Calculated properties

| crystal | space group | case | theory | remark | result | measured |
|---|---|---|---|---|---|---|
| InB2N3 | P-6m2 | - | r²SCAN+D3(BJ) | - | density 4.242 g/cm³; mean distance to the nearest neighbour 1.770 Å; lattice constant a 2.599 Å; lattice constant c 23.88 Å; mean distance from the In site to its 3 nearest neighbours 2.308 Å | - |
| Ti2ZrN2O | I4mm | +0.5% biaxial strain parallel to (100) | DFT (PBEsol) | - | lattice constant c 13.01 Å; density 6.161 g/cm³; mean distance to the nearest neighbour 2.107 Å; shortest distance from O to its first shell of neighbours 2.141 Å; longest distance from O to its first shell of neighbours 2.287 Å; strain normal to the (100) plane -0.398 % | - |
| NaK5Se3 | P-62m | - | PET-OMAD-S (machine-learned potential) | - | volume 35.5 Å³ per atom | - |
| trigonal Te | P3221 | - | vdW-DF2 | doubtful: it relaxed to a cell whose proportions differ from the given one's by over 8%; without LO-TO splitting | highest zone-center phonon frequency 117 cm⁻¹ | highest zone-centre phonon 140 cm⁻¹ (trigonal, 300 K, Raman scattering) |
| ZrSn3Se6Te2 | Pm | - | HSEsol | - | calculated band gap 0.00 eV | - |
| NaNbO3 | Pm-3m | - | WC | doubtful: it includes the strain energy of another functional's geometry | energy relative to the R3c structure 24.17 meV/atom | - |
| chromium(III) oxychloride (CrOCl) | - | two-dimensional crystal | BLYP | - | electron affinity 4.90 eV | - |
| Ni5PdPtMn | Pmmm | - | SevenNet-0 (machine-learned potential) | - | volume 12.3 Å³ per atom | - |
| BFN (Ba2FeNbO6) | P4/mmm | - | DFT (PBEsol) | - | formation energy -2.58 eV per atom | - |
| Ga13Fe | C2/m | - | r2SCAN meta-GGA | - | density of states within about 0.4 eV of the Fermi level 0.373 states/eV per atom | - |
| NiPtPdFe | Pmmm | - | PET-OMat-S (machine-learned potential) | - | lowest optical phonon at the zone centre (negative if imaginary) 114.1 cm⁻¹ | - |
| TaV2TiO8 | Pm | - | DFT-LDA | - | net magnetic moment 0.25 μB per atom | - |
| Ga6NP5 | C222 | +2.4% biaxial strain parallel to (001) | DFT (PBE) | - | longest distance from P to its first shell of neighbours 2.422 Å; strain normal to the (001) plane -2.081 % | - |
| In2Al8P5Sb5 | Cm | - | r2SCAN meta-GGA | - | formation energy -0.39 eV per atom | - |
| SnZrS2Se2 | Pm | +2.4% biaxial strain parallel to (100) | PBE+D3(BJ) | - | calculated band gap 0.00 eV | - |
| Mg3GeO4 | Cm | - | DFT-LDA | doubtful | hole mass (harmonic mean over directions) 1.847 m_e | - |